Calculated properties

- GePb2O6 (space group C222): MACE-MPA-0 (machine-learned potential) (remark: without LO-TO splitting) highest Γ-point phonon frequency 730 cm^-1
- Ti2Cr2AlN3 (space group P63mc), ε_biax = -4.5% in the (0001) plane: GGA-PBE (remark: doubtful: a reported test of magnetic order or of stability may not show what is said of it) magnetization M 0.4 μ_B/atom
- BP (space group P-6m2), -2% biaxial strain in the (0001) plane: LDA conduction-band effective mass 0.28 m0; vs expt.: unstrained BP (zincblende, F-43m): electron mass = 0.67 m_e (300 K)
- AlTaO4 (space group P-4m2): r²SCAN ΔH_f -3.0 eV per atom
- HfTi5N6 (space group C2/m): RPBE DOS within ~0.4 eV of E_F 0.440 states/eV per atom
- LaY2ScO6 (space group R3), uniaxially strained by -2% along [11-20]: MACE-MPA-0 (machine-learned potential) ΔE vs. the undeformed cell 3.030 meV/atom, σ (uniaxial, tension positive) -3.255 GPa
- Ge3Hf3N8 (space group P-6), ε_biax = -2% in the (0001) plane: GGA-PBEsol computed band gap 1.4 eV
- Ba2ZrHfO6 (space group P4/mmm): GGA-PBE ΔH_f -3.3 eV per atom
- hcp Ni: GGA-PBEsol cell volume per atom 10 Å3/atom; vs expt.: Ni (Fm-3m): volume = 10.94 Å³/atom (diffraction)
- SiGe (space group Ama2), uniaxially strained by -1% along [010]: GFN1-xTB (tight binding) ΔE vs. the undeformed cell 0.558 meV/atom, σ (uniaxial, tension positive) -0.764 GPa
- monoclinic Y2O3 (space group C2/m): PBE0@PBE computed min. direct gap 6.779 eV; vs expt.: Y2O3 (cubic, Ia-3): band gap = 5.6 eV
- NaBiHf2O6 (space group P4/mmm), at 20 GPa: GGA-PBEsol cell volume per atom 12 Å3/atom